Calculated properties

Within DFT (PBEsol), MgZnIn (space group F-43m, cubic) is found to have a softest optical mode frequency at q = 0 (negative if unstable) of 145.4 cm⁻¹, an electron-phonon mass enhancement parameter λ of 0.297 and an electron mean free path (EMFP) at 300 K of 20.02 nm.
Within DFT (r2SCAN), MoCuZn (space group P4mm, tetragonal) (fixed MoIrZn cell) is found to have a ⟨d_NN⟩ of 2.662 Å and an average Cu-site bond length (12 nearest neighbors) of 2.712 Å.
In2NAs (space group R3m, rhombohedral) was studied in DFT (r2SCAN), where its average volume per atom equals 21.5 Å³/atom.
Within DFT (PBEsol), YScPt4Al2 (space group P-6m2, hexagonal) is found to have a DOS near E_F (about ±0.2 eV) of 0.539 states/eV per atom, an isotropic shear modulus μ (Hill approximation) of 51.76 GPa, a polycrystalline Young's modulus (Hill) of 139.4 GPa, a C11 of 227.5 GPa, a C12 of 138.4 GPa and a C13 of 106.1 GPa.
WAgPtNi (space group I-4m2) (on the lattice of WRhPtNi) was studied in optB86b-vdW, where its magnetization M equals 0.00 Bohr magnetons per atom.
InAsS (space group P21/m) was studied in PET-OMat-S (machine-learned potential), where its isotropic shear modulus μ (Hill approximation) equals 20.81 GPa, its polycrystalline Young's modulus (Hill) equals 47.92 GPa, its Hill-averaged Poisson ratio equals 0.151, its isotropic aggregate V_P equals 3.064 km s⁻¹, its shear sound speed (polycrystalline) equals 1.964 km s⁻¹ and its elastic-constant Debye temperature T_D equals 226.7 K.
Within DFT-LDA, Ca2AlSn3Ge4 (space group Cm, monoclinic) (remark: doubtful: it includes the strain energy of another functional's geometry) is found to have a ΔH_f of -0.28 eV/atom.
Within DFT (PBEsol), beta-bismuth tetratitanate (biaxially strained by -1% in the (001) plane) is found to have an energy relative to the unstrained structure of 2.048 meV per atom and a mean in-plane stress σ_∥ (positive = tensile) of -2.728 GPa.
Within LAK, ScSbO4 (space group Cmmm, orthorhombic) is found to have a harmonic mean of the directional hole effective masses of 1.729 m0.
Within DFT (PBEsol), Ir2CoNiCu2Al6 (space group I4mm, tetragonal) is found to have an average volume per atom of 12.6 Å³/atom.
Within PET-OMat-S (machine-learned potential), La3AgN3 (space group P4/mmm, tetragonal) is found to have a bulk modulus B_0 of 103 GPa.
Within r²SCAN+SOC, In4NP2Sb (space group P3m1) is found to have an average volume per atom of 25.1 Å³/atom.
YGaAl2N4 (space group P-42m, tetragonal) was studied in DFT-LDA, where its harmonic mean of the directional hole effective masses equals 1.644 m0.
BaSrCu2 (space group P4/mmm, tetragonal) was studied in rMS-RPBEl, where its average volume per atom equals 29.4 Å³/atom.
Pt2AgGa (space group I4/mmm, tetragonal) was studied in hybrid DFT (HSE06), where its softest optical mode frequency at q = 0 (negative if unstable) equals 95.89 cm⁻¹.
Within MACE-MPA-0 (machine-learned potential), ScZrZn6 (space group P-6m2) is found to have a softest optical mode frequency at q = 0 (negative if unstable) of 58.19 cm⁻¹.
AlPS2Se2 (space group P1, triclinic) was studied in PET-MAD-S 1.6 (machine-learned potential) (remark: without LO-TO splitting), where its highest optical phonon frequency at Γ equals 514 cm⁻¹.
ZrMoSi (space group P-62m, hexagonal) was studied in hybrid DFT (HSE06) (remark: doubtful: it includes the strain energy of another functional's geometry), where its ΔH_f equals -0.69 eV/atom.
Within PET-MAD-S 1.6 (machine-learned potential), Ca3SiO (space group Imma, orthorhombic) (biaxially strained by +1% in the (001) plane) (remark: without LO-TO splitting) is found to have a highest optical phonon frequency at Γ of 391 cm⁻¹.
HfZr2Co3Zn3In3 (space group Imm2) (+1% biaxial strain in the (001) plane) was studied in DFT (PBEsol) (remark: without LO-TO splitting), where its highest optical phonon frequency at Γ equals 232 cm⁻¹.
Within DFT-LDA, 1T-platinum disulphide (space group P-3m1, trigonal) (biaxially strained by -3% in the (10-10) plane) is found to have an average volume per atom of 16.0 Å³/atom. As measured, unstrained PtS2 (P-3m1) has a volume of 18.26 Å³/atom (diffraction).
Within DFT (PBEsol), Mg4VO5 (space group I4/m, tetragonal) (remark: not the ground state) is found to have a bulk modulus B_0 of 166 GPa.
Within vdW-DF2, MoO2F2 (space group Pmc21) is found to have a calculated electronic band gap of 2.39 eV.
Within hybrid DFT (HSE06), NbMo2 (space group Fd-3m, cubic) is found to have a DOS near E_F (about ±0.2 eV) of 0.766 states/eV per atom.